Computed values

Formula & Space group & System & Functional & Remark & Result & expt. \\
\hline
RuNiAl$_4$ & No. 166 & - & DFT (PBE) & - & N(E) within ~0.2 eV of E$_F$ 0.548 states/eV per atom & - \\
K$_2$TiWO$_6$ & No. 123 & - & PET-OMat-S (machine-learned potential) & - & bulk elastic modulus 154 GPa & - \\
YF3 & Immm & - & MACE-MPA-0+D3(BJ) (machine-learned potential) & - & mean atomic volume 16 Å³ per atom & YF3 (Pnma): volume = 11.95 Å³/atom (diffraction) \\
Cu$_2$Ti$_3$TeP$_6$O$_{24}$ & No. 146 & (0001) biaxial strain, ε = +1.5% & r2SCAN meta-GGA & - & lattice parameter along the a axis 8.793 angstrom; c 20.81 angstrom; density 3.462 g/cm^3; ⟨d$_{NN}$⟩ 1.623 angstrom; shortest Cu–neighbor distance in the first coordination shell 2.206 angstrom; longest Cu bond length in the first coordination shell 2.369 angstrom & - \\
GeSe (germanium(II) selenide) & - & 2D slab, in-plane ε$_{xx}$ = ε$_{yy}$ = +0.75% & HSE06 hybrid DFT & - & calculated minimum vertical band gap 1.604 eV & - \\
NaFeAs$_3$O$_9$ & No. 188 & - & PBE+U & - & lattice parameter along the a axis 6.926 angstrom; c 10.31 angstrom & - \\
CuAlGeSe$_4$ & No. 82 & - & DFT (PBEsol) & - & hole effective mass m$_h$* harmonically averaged over directions 0.279 m_e & - \\
BaSrTi$_2$O$_6$ (BST 50/50) & No. 123 & (100) biaxial strain, ε = +1.5% & r2SCAN+rVV10 & - & electron band mass 0.63 m_e & - \\
InVP2I2 & Pm & - & r2SCAN meta-GGA & doubtful: it includes the strain energy of another functional's geometry & heat of formation -0.2 eV/atom & - \\
ZnS & P3m1 & - & MACE-MPA-0+D3(BJ) (machine-learned potential) & - & mean atomic volume 19 Å³ per atom & ZnS (4-layer polytype, P63mc): volume = 19.81 Å³/atom (diffraction) \\
2H-germanium & - & - & GFN1-xTB (tight binding) & - & wavenumber of the lowest-lying optical phonon at the Brillouin zone centre (negative if imaginary) 49.12 cm⁻¹ & - \\
InCrO$_3$ & No. 33 & (010)-layered antiferromagnetic order & TPSS & doubtful: it includes the strain energy of another functional's geometry & energy relative to the FM-initialized state -41.44 meV per Cr atom & - \\
rock-salt zirconium(III) nitride & No. 225 & (001) biaxial strain, ε = +1.2% & DFT (PBEsol) & - & N(E) within ~0.2 eV of E$_F$ 0.334 states/eV per atom; average Fermi velocity 10.08 10⁵ m/s; elastic strain energy 6.494 meV per atom; direction-averaged in-plane stress σ$_{ip}$ (positive for tension) 7.334 GPa & - \\
In$_2$Ga$_2$As$_3$Sb & No. 8 & - & DFT-LDA & - & mean atomic volume 26 Å³ per atom & - \\
Pb$_2$SnTiO$_6$ & No. 123 & - & HSE06 hybrid DFT & - & calculated electronic band gap 3.0 eV & - \\
InGa$_2$NSb$_2$ & No. 119 & - & DFT (PBEsol) & doubtful & N(E) within ~0.2 eV of E$_F$ 0.294 states/eV per atom & - \\